Simulation summary

LDA gives AlB2 (P6/mmm) (uniaxial [1-100] strain of -2%) a density of states within about 0.2 eV of the Fermi level of 0.122 states/eV per atom, an energy relative to the unstrained cell of 6.327 meV/atom and a uniaxial stress, positive in tension of -12.02 GPa.

r²SCAN predicts that SiTa2 (I4/mcm) (uniaxial [110] strain of +0.8%) has a density of states within about 0.2 eV of the Fermi level of 0.498 states/eV per atom, an energy relative to the unstrained cell of 0.992 meV/atom and a uniaxial stress, positive in tension of 2.569 GPa.

r²SCAN predicts that SrMg2Sb2O8 (R-3) (+2.25% biaxial strain in the (0001) plane) has a theoretical band gap of 2.35 eV.

In experiments on unstrained C7H3ClN2O2 (P-1), the volume is 12.91 Å³/atom (294 K, diffraction). r2SCAN+D3(BJ) gives C7H3ClN2O2 (P-1) (+1.6% uniaxial strain along [010]) a volume of 12.2 Å³ per atom.

r2SCAN+D3(BJ) predicts that Nb2PtS4Se2 (C2/m) (+2.4% biaxial (010) strain at constant perpendicular cell length) has a density of states within about 0.2 eV of the Fermi level of 0.173 states/eV per atom, an energy relative to the unstrained cell of 8.694 meV/atom and a mean in-plane stress, positive in tension of 2.681 GPa.

rVV10 gives Mo3S7SeW (P3m1) an elastic constant C33 of 56.81 GPa, an elastic constant C44 of 13.93 GPa and a Poisson's ratio (Hill average) of 0.240.

SCAN predicts that Sr2CdSeO6 (Fm-3m) has a hole mass (harmonic mean over directions) of 1.273 m_e.

PBEsol gives FePtSe4 (P21/c) (remark: doubtful) an energy of formation of -0.33 eV per atom.